formula, space group, case, functional, remark, result, experimental value
hexagonal magnesium telluride (MgTe), "P6_422, no. 181", "(10-10) slab, 6.5 Å thick layer", r2SCAN, -, electron affinity χ 3.18 eV, -
cubic Si4GeC3, "P-43m, no. 215", "substitutional phosphorus on the germanium site (PGe), sublattice concentration 1/4", r2SCAN+rVV10, -, average DOS within approximately ±0.4 eV of the Fermi level 0.041 states/eV per atom, -
scheelite-type NaO4I, -, "(001) slab, 11.7 Å thick layer", r2SCAN, -, specific surface energy 0.25 J/m^2, -
orthorhombic Pb2HfZrS6, "Pmc2_1, no. 26", -, PBE, doubtful: it includes the strain energy of another functional's geometry, heat of formation -1.13 eV/atom, -
SrCaOsH6, F-43m, "(110) surface, 5.2 Å film", r2SCAN, -, electron affinity χ 1.47 eV, -
trigonal FeCo2, "P-3m1, no. 164", "(0001) slab, 6.2 Å thick layer", LDA, -, average DOS within approximately ±0.2 eV of the Fermi level 2.769 states/eV per atom; maximum spin magnetic moment on a single atom 0.000 Bohr magnetons, -
alpha-SnSe, Pnma, "sheet, 1 layer", rev-vdW-DF2, -, ionization potential (IP) 4.49 eV, "SnSe (orthorhombic (GeS-type, Pnma)): ionisation energy 4.92 eV ((100) face, XPS secondary cut-off)"
trigonal lanthanum yttrium oxide (LaYO3), "P3m1, no. 156", "(11-20) slab, 7.6 Å thick layer", PBEsol, -, calculated smallest direct gap 3.153 eV, -
CdO, F-43m, "(110) surface, 5.4 Å film", rSCAN, -, ionization potential (IP) 5.74 eV, -
B2 GaCo, Pm-3m, -, PBEsol, -, average DOS within approximately ±0.2 eV of the Fermi level 0.634 states/eV per atom; average band velocity magnitude at EF 2.516 10⁵ m/s, -
monoclinic Cs2O6BrCl, "Cm, no. 8", -, PBEsol, -, bulk modulus K 17 GPa, -
Al8P3As5, Cm, -, MS2, -, calculated largest eigenvalue gap in the neighborhood of the Fermi level 1.792 eV; calculated energy gap between occupied and unoccupied states 1.792 eV, -
orthorhombic WMo7N8, "Pmm2, no. 25", "neutral native nitrogen interstitial (N_i), 32-atom cell, μi = μi(pure element)", PET-MAD-S 1.6 (machine-learned potential), -, formation energy E_f 2.10 eV, -
β-gallium nitride, -, -, PBEsol, -, calculated band gap 1.73 eV, "band gap 3.3 eV (zincblende, 0 K)"
monoclinic silicon carbide (SiC), "Cm, no. 8", -, WC, doubtful, average DOS within approximately ±0.4 eV of the Fermi level 0.127 states/eV per atom, -
paratellurite (tellurium dioxide), -, "neutral interstitial fluorine (F_i), 24 atoms/cell", r2SCAN, -, total magnetic moment per cell 1 Bohr magnetons; maximum spin magnetic moment on a single atom 0.236 Bohr magnetons, -
C40 vanadium disilicide, "P6_422, no. 181", "(0001) slab, 4.2 Å thick layer", PBEsol, -, average DOS within approximately ±0.2 eV of the Fermi level 0.791 states/eV per atom, -
rhombohedral MgZnSn2O6, "R3, no. 146", "substitutional copper on the zinc site (CuZn), sublattice concentration 1/4", SevenNet-l3i5 (machine-learned potential), -, substitutional energy 2.27 eV, -
cubic Al4CoRu3, "Im-3m, no. 229", -, PET-MAD-S 1.6 (machine-learned potential), -, θD from the mean sound velocity 564.4 K, -
cubic cobalt (Co), "Fm-3m, no. 225", -, PBEsol, -, average DOS within approximately ±0.4 eV of the Fermi level 1.171 states/eV per atom; spin polarisation of the electronic states near the Fermi level -50.33 %; maximum spin magnetic moment on a single atom 1.604 Bohr magnetons, "Co (cubic close-packed (fcc), nanocrystalline, Fm-3m): ordered moment 1.8 μB (film, 21.6 nm, for Co, 300 K, SQUID magnetometry)"
WMoTe4, Pmmn, "sheet, 2 layers", r2SCAN, -, ionization potential (IP) 4.86 eV, -
orthorhombic HfTiN, "Pmn2_1, no. 31", -, PET-MAD-S 1.6 (machine-learned potential), -, cell volume per atom 13.8 Å3/atom, -
Tl4O3, P21/m, -, rev-vdW-DF2, -, mean layer spacing 10.38 Å, -
trigonal TiMo3S4Te4, "P3m1, no. 156", "neutral vacancy on the tellurium sublattice (VTe) (site 1 of 4), 36-atom cell, μi = μi(pure element)", PET-OMAD-S (machine-learned potential), doubtful: it includes the strain energy of another functional's geometry, formation energy E_f 0.99 eV, -